First-principles data

At the r²SCAN+U level, Mg6NiFeO8 in P4/mmm shows a site magnetic moment (max.) of 3.40 μ_B, a saturation magnetization of 0.00 T and a lowest energy among non-FM spin configurations, referenced to FM of -115 meV per magnetic atom.

At the DFT (r2SCAN) level, LiSr2OsO6 in I4/m (remark: the magnetic order is undecided) shows a site magnetic moment (max.) of 0.45 μ_B, a saturation magnetization of 0.10 T and a lowest energy among non-FM spin configurations, referenced to FM of 15 meV per magnetic atom.

According to r²SCAN+rVV10, EuAg8Hg15B8Se32 in P-4 has a site magnetic moment (max.) of 6.76 μ_B, a saturation magnetization of 0.00 T, a magnitude of the spin polarisation of the Fermi-level density of states of 0.00 % and a lowest energy among non-FM spin configurations, referenced to FM of -5 meV per magnetic atom.

According to r²SCAN+rVV10, CsTi3InSn4 in P6/mmm (remark: the magnetic order is undecided) has a site magnetic moment (max.) of 0.61 μ_B, a saturation magnetization of 0.00 T, a magnitude of the spin polarisation of the Fermi-level density of states of 0.00 % and a lowest energy among non-FM spin configurations, referenced to FM of -2 meV per magnetic atom.

According to DFT (r2SCAN), Fe7AuB7 in Cmcm (remark: the magnetic order is undecided) has a site magnetic moment (max.) of 2.06 μ_B, a saturation magnetization of 1.21 T, a magnitude of the spin polarisation of the Fermi-level density of states of 42 % and a lowest energy among non-FM spin configurations, referenced to FM of 5 meV per magnetic atom.

According to DFT (r2SCAN), RhV26N27 in P-6m2 (remark: the magnetic order is undecided) has a site magnetic moment (max.) of 0.67 μ_B, a saturation magnetization of 0.04 T and a magnitude of the spin polarisation of the Fermi-level density of states of 7 %.

According to r²SCAN+U, Ag11V12O36 in C2 (remark: the magnetic order is undecided) has a site magnetic moment (max.) of 0.35 μ_B, a saturation magnetization of 0.01 T, a magnitude of the spin polarisation of the Fermi-level density of states of 64 % and a lowest energy among non-FM spin configurations, referenced to FM of -1 meV per magnetic atom.

At the DFT (r2SCAN) level, Fe2Pd in Fd-3m shows a site magnetic moment (max.) of 2.91 μ_B, a saturation magnetization of 1.78 T, a magnitude of the spin polarisation of the Fermi-level density of states of 52 % and a lowest energy among non-FM spin configurations, referenced to FM of 183 meV per magnetic atom.

According to DFT (r2SCAN), AcSi in Cmcm has a site magnetic moment (max.) of 0.14 μ_B, a saturation magnetization of 0.00 T, a magnitude of the spin polarisation of the Fermi-level density of states of 0.00 % and a lowest energy among non-FM spin configurations, referenced to FM of -35 meV per magnetic atom.

According to DFT (r2SCAN), Pd3Au in P63/mmc (remark: the magnetic order is undecided) has a site magnetic moment (max.) of 0.24 μ_B, a saturation magnetization of 0.13 T, a magnitude of the spin polarisation of the Fermi-level density of states of 41 % and a lowest energy among non-FM spin configurations, referenced to FM of 2 meV per magnetic atom.

According to DFT (r2SCAN), Li29Mg6Ni4 in I4/mmm (remark: the magnetic order is undecided) has a site magnetic moment (max.) of 0.36 μ_B, a saturation magnetization of 0.01 T, a magnitude of the spin polarisation of the Fermi-level density of states of 2 % and a lowest energy among non-FM spin configurations, referenced to FM of 0.0 meV per magnetic atom.

According to r²SCAN+U+rVV10, FeReO5 in Cc has a site magnetic moment (max.) of 3.63 μ_B, a saturation magnetization of 0.00 T and a lowest energy among non-FM spin configurations, referenced to FM of -268.1 meV per magnetic atom.

At the DFT (r2SCAN) level, VWHg in P4/nmm shows a site magnetic moment (max.) of 1.53 μ_B, a saturation magnetization of 0.35 T, a magnitude of the spin polarisation of the Fermi-level density of states of 43 % and a lowest energy among non-FM spin configurations, referenced to FM of 27 meV per magnetic atom.

According to DFT (r2SCAN), Ca2NdCd2 in P4/mbm (remark: 4f moments left out; the magnetic order is undecided) has a site magnetic moment (max.) of 0.12 μ_B, a saturation magnetization of 0.03 T and a magnitude of the spin polarisation of the Fermi-level density of states of 15 %.

At the DFT (r2SCAN) level, CrVS3 in P2_1/m shows a site magnetic moment (max.) of 2.69 μ_B, a saturation magnetization of 0.00 T and a lowest energy among non-FM spin configurations, referenced to FM of -17 meV per magnetic atom.

According to DFT (r2SCAN), Sr2Mn2O5 in Pbam has a site magnetic moment (max.) of 3.06 μ_B, a saturation magnetization of 0.00 T and a lowest energy among non-FM spin configurations, referenced to FM of -82 meV per magnetic atom. In experiments on Sr2Mn2O5 (Pbam), the ordered moment is 3.44 μB (for Mn, at 20 K, by neutron diffraction, on a powder).

At the DFT (r2SCAN) level, BiIn2O5 in C2/c (remark: the magnetic order is undecided) shows a site magnetic moment (max.) of 0.10 μ_B, a saturation magnetization of 0.05 T, a magnitude of the spin polarisation of the Fermi-level density of states of 29 % and a lowest energy among non-FM spin configurations, referenced to FM of 0.0 meV per magnetic atom.

At the r²SCAN+U level, GaVO3 in P63/mmc (remark: the magnetic order is undecided) shows a site magnetic moment (max.) of 1.62 μ_B, a saturation magnetization of 0.45 T and a lowest energy among non-FM spin configurations, referenced to FM of 0.0 meV per magnetic atom.

At the DFT (r2SCAN) level, Rh6Pt3Sn in R-3m shows a site magnetic moment (max.) of 0.29 μ_B, a saturation magnetization of 0.05 T and a magnitude of the spin polarisation of the Fermi-level density of states of 12 %.

At the DFT (r2SCAN) level, Fe2OsAl2 in I4/mmm shows a site magnetic moment (max.) of 2.75 μ_B, a saturation magnetization of 0.00 T, a magnitude of the spin polarisation of the Fermi-level density of states of 0.00 % and a lowest energy among non-FM spin configurations, referenced to FM of -19.5 meV per magnetic atom.

At the hybrid DFT (HSE06) level, SrIr3O6 in C2/m (remark: the magnetic order is undecided) shows a site magnetic moment (max.) of 0.19 μ_B, a saturation magnetization of 0.08 T and a lowest energy among non-FM spin configurations, referenced to FM of 0.0 meV per magnetic atom.

According to r²SCAN+U, Ni13FeO14 in C2/m has a site magnetic moment (max.) of 3.41 μ_B and a lowest energy among non-FM spin configurations, referenced to FM of -104 meV per magnetic atom.

According to DFT (r2SCAN), Co7Ge2 in P-3m1 has a site magnetic moment (max.) of 1.98 μ_B, a saturation magnetization of 1.26 T, a magnitude of the spin polarisation of the Fermi-level density of states of 53 % and a lowest energy among non-FM spin configurations, referenced to FM of 85 meV per magnetic atom.

At the r²SCAN+rVV10 level, NiHfF7 in P21 (remark: the magnetic order is undecided) shows a site magnetic moment (max.) of 2.18 μ_B, a saturation magnetization of 0.33 T and a lowest energy among non-FM spin configurations, referenced to FM of 0.0 meV per magnetic atom.

According to DFT (r2SCAN), Ba2Gd5Bi2Te5 in I4/mmm has a site magnetic moment (max.) of 7.12 μ_B, a saturation magnetization of 0.00 T, a magnitude of the spin polarisation of the Fermi-level density of states of 0.00 % and a lowest energy among non-FM spin configurations, referenced to FM of -29 meV per magnetic atom.

At the r²SCAN+rVV10 level, CoSiN2 in Pna2_1 shows a site magnetic moment (max.) of 2.27 μ_B, a saturation magnetization of 0.00 T and a lowest energy among non-FM spin configurations, referenced to FM of -121 meV per magnetic atom.

At the DFT (r2SCAN) level, Nb2MnFe2Si in Cmcm shows a site magnetic moment (max.) of 2.27 μ_B, a saturation magnetization of 0.00 T, a magnitude of the spin polarisation of the Fermi-level density of states of 0.00 % and a lowest energy among non-FM spin configurations, referenced to FM of -34.9 meV per magnetic atom.

According to r²SCAN+U, GdGaTiO5 in Pbam (remark: the magnetic order is undecided) has a site magnetic moment (max.) of 6.88 μ_B and a lowest energy among non-FM spin configurations, referenced to FM of -0.6 meV per magnetic atom.

At the DFT (r2SCAN) level, Sr8Ca8Y7Ru8O45(BO3) in P1 shows a site magnetic moment (max.) of 1.60 μ_B, a saturation magnetization of 0.00 T and a lowest energy among non-FM spin configurations, referenced to FM of -27 meV per magnetic atom.

According to DFT (r2SCAN), Ba2Ti3TaAs4O2 in Pmma has a site magnetic moment (max.) of 0.48 μ_B, a saturation magnetization of 0.00 T, a magnitude of the spin polarisation of the Fermi-level density of states of 0.00 % and a lowest energy among non-FM spin configurations, referenced to FM of -21 meV per magnetic atom.

At the DFT (r2SCAN) level, L21 Pd2MnIn shows a site magnetic moment (max.) of 4.22 μ_B, a saturation magnetization of 0.80 T and a magnitude of the spin polarisation of the Fermi-level density of states of 18 %. In experiments on Pd2MnIn (Fm-3m), the ordered moment is 4.3 μB (cubic, for Mn, 4.2 K).

At the DFT (r2SCAN) level, Sc2VRe3 in R-3m (remark: the magnetic order is undecided) shows a site magnetic moment (max.) of 0.21 μ_B, a saturation magnetization of 0.02 T, a magnitude of the spin polarisation of the Fermi-level density of states of 4 % and a lowest energy among non-FM spin configurations, referenced to FM of 2 meV per magnetic atom.